## In2GaAlN4 in P3m1, at 3 GPa
PET-OMat-S (machine-learned potential) results
V/N: 13 A^3/atom

## TaV2CN2 in Amm2, orthorhombic, -2.4% biaxial strain in the (001) plane
PET-OMAD-S (machine-learned potential) results
V/N: 9 A^3/atom

## In2GaAs2Sb in P-3m1, -0.8% biaxial strain in the (0001) plane
r²SCAN results
V/N: 23 A^3/atom

## Mg2GeZnO4 in P4/mmm, tetragonal
r²SCAN results
V/N: 11 A^3/atom

## tetragonal TaRu, +2.4% uniaxial strain along [100]
PET-OMAD-S (machine-learned potential) results
V/N: 16 A^3/atom
experiment: unstrained TaRu (P4/mmm): volume = 15.37 Å³/atom (diffraction)

## PdNiSi in P-62m, hexagonal, +4.5% uniaxial strain along [0001]
GGA-PBEsol results
V/N: 12 A^3/atom

## Ti3PdSi4 in Pm, monoclinic, +1% biaxial strain in the (001) plane
r²SCAN results
V/N: 15 A^3/atom

## PtNiGeSi in Pm, -2% biaxial strain in the (100) plane
PET-OMat-S (machine-learned potential) results
V/N: 14 A^3/atom

## TaSbO5 in I4mm, tetragonal, at 7.5 GPa
PET-OMat-S (machine-learned potential) results
V/N: 18 A^3/atom

## 4H-SiC, -0.8% uniaxial strain along [0001]
GGA-PBE results
V/N: 10 A^3/atom
experiment: unstrained SiC (R3m): volume = 10.35 Å³/atom (diffraction)

## CoZrNi2Si4 in Pm, monoclinic
GGA-PBEsol results
V/N: 13 A^3/atom

## Al3As2Sb in Imm2, orthorhombic
PET-OMAD-S (machine-learned potential) results
V/N: 25 A^3/atom

## ZrCoP in F-43m, cubic
DFT-LDA results
V/N: 15 A^3/atom

## R8 Ge
PET-OMAD-S (machine-learned potential) results
V/N: 20 A^3/atom
experiment: Ge (Fd-3m): volume = 22.63 Å³/atom (298 K, diffraction)

## 4H-ZnS in P63mc, +1% biaxial strain in the (0001) plane
DFT-LDA results
V/N: 19 A^3/atom
experiment: unstrained ZnS (4-layer polytype, P63mc): volume = 19.81 Å³/atom (diffraction)

## Mn3CoNi8 in P4/mmm
DFT-LDA results
V/N: 10 A^3/atom

## Ag3LiS2 in Ibam, orthorhombic, +0.75% uniaxial strain along [100]
CHGNet 0.3.0 (machine-learned potential) results
remark: doubtful: it relaxed to a cell whose proportions differ from the given one's by over 8%
V/N: 22 A^3/atom

## Ca2PH in P3m1, trigonal
PET-OMat-S (machine-learned potential) results
V/N: 25 A^3/atom

## Pb2SSe in P2_1/m, monoclinic, -1.2% uniaxial strain along [001]
MACE-MPA-0 (machine-learned potential) results
V/N: 29 A^3/atom

## Li2CdSiO4 in C2/m, -2.4% biaxial strain in the (001) plane
GGA-PBE results
V/N: 10 A^3/atom
experiment: unstrained Li2CdSiO4 (Pnma): volume = 11.11 Å³/atom (diffraction)

## Al2NP in R3m, -1.2% biaxial strain in the (0001) plane
vdW-DF-cx results
V/N: 15 A^3/atom

## PtAuNi2Si4 in Pm
SevenNet-0 (machine-learned potential) results
V/N: 14 A^3/atom

## ReB2-type RuB2 in P6_3/mmc, hexagonal
r²SCAN results
V/N: 9 A^3/atom
experiment: RuB2 (Pmmn): volume = 8.97 Å³/atom (diffraction)

## ScYN2 in I41/amd
MACE-MPA-0 (machine-learned potential) results
V/N: 13 A^3/atom